[DFT-LDA] Fe in Fm-3m, no. 225: bulk modulus = 347 GPa; vs expt.: Fe (α, Im-3m): bulk modulus 170 GPa
[SevenNet-0 (machine-learned potential)] Fe2Co3PtNi6 in Pm, no. 6: bulk modulus = 206 GPa
[EAM (force field)] Fe2Co3Pt3 in P4mm, no. 99: bulk modulus = 195 GPa
[DFT (PBE)] Bi4As in I4/mmm: bulk modulus = 25 GPa
[PET-OMAD-S (machine-learned potential)] Li2AgPb in F-43m: bulk modulus = 44 GPa
[MACE-MPA-0 (machine-learned potential)] Ga2AlAsSb2 in P3m1, no. 156: bulk modulus = 53 GPa
[PBE+D3(BJ)] cinnabar (HgS) in P3221: bulk modulus = 22 GPa; vs expt.: bulk modulus 19.4 GPa (cinnabar, diamond-anvil powder XRD)
[MACE-MPA-0+D3(BJ) (machine-learned potential)] ordered Ga0.5Al0.5As in P3m1, no. 156: bulk modulus = 82 GPa
[MACE-MPA-0 (machine-learned potential)] Mg3ZnO4 in Cmmm: bulk modulus = 154 GPa
[PBE+D3] In2GaAlSb4 in Cm: bulk modulus = 46 GPa
[PBE+U] La2PbTiO6 in R-3, no. 148: bulk modulus = 92 GPa
[DFT (PBE)] hexagonal close-packed Al: bulk modulus = 75 GPa; vs expt.: Al (Fm-3m): bulk modulus 70 GPa (typical value)
[MACE-MPA-0 (machine-learned potential)] Li2VBiO6 in R3: bulk modulus = 72 GPa
[SevenNet-l3i5 (machine-learned potential)] RuCoNiSi6 in I4mm: bulk modulus = 172 GPa
[SevenNet-0 (machine-learned potential)] MnFePtNi9 in P4mm, no. 99: bulk modulus = 199 GPa
[MACE-MPA-0 (machine-learned potential)] In2GaAs3 in P3m1, no. 156: bulk modulus = 53 GPa
[PBE+D3(BJ)] InP in P63/mmc: bulk modulus = 80 GPa; vs expt.: InP (F-43m): bulk modulus 71 GPa (from measured elastic constants)
[Stillinger-Weber (force field)] Hg2ZnTe3 in P3m1: bulk modulus = 46 GPa
[SevenNet-l3i5 (machine-learned potential)] ordered PbGe0.5Si0.5O4 in I-4, no. 82: bulk modulus = 107 GPa
[PET-OMat-S (machine-learned potential)] FeNiSi4 in R-3m, no. 166: bulk modulus = 144 GPa
[PET-OMat-S (machine-learned potential)] ordered Cd1.5Mg0.5CuO3 in P31m, no. 157: bulk modulus = 97 GPa
[PET-OMat-S (machine-learned potential)] wurtzite LiCl: bulk modulus = 24 GPa; vs expt.: LiCl (rock salt, Fm-3m): bulk modulus 28.73 GPa (300 K, adiabatic, ultrasonic pulse)
[DFT (PBE)] TaRuNi2 in P4/mmm, no. 123: bulk modulus = 237 GPa
[SevenNet-l3i5 (machine-learned potential)] LiDy4MnCd2 in R-3m, no. 166: bulk modulus = 46 GPa
[MACE-MPA-0 (machine-learned potential)] ordered Hf0.5Ti0.5S2 in Cmmm, no. 65: bulk modulus = 83 GPa
[SevenNet-0 (machine-learned potential)] Mg2Sb in Fm-3m, no. 225, lattice fixed to that of Mg2Pb: bulk modulus = 34 GPa
[MACE-MPA-0 (machine-learned potential)] MnFe5Ni6 in P4/mmm, no. 123: bulk modulus = 161 GPa
[MACE-MPA-0 (machine-learned potential)] WSiC2 in P6_3mc, no. 186: bulk modulus = 191 GPa
[SevenNet-l3i5 (machine-learned potential)] ordered GaP0.5As0.25Sb0.25 in Pmm2, no. 25: bulk modulus = 61 GPa
[SevenNet-l3i5 (machine-learned potential)] Mg2HgZnO4 in P4mm: bulk modulus = 111 GPa
[AM05] PbMg3S2Se2 in Cmmm, no. 65: bulk modulus = 61 GPa
[DFT-LDA] Si7C in P-43m: bulk modulus = 114 GPa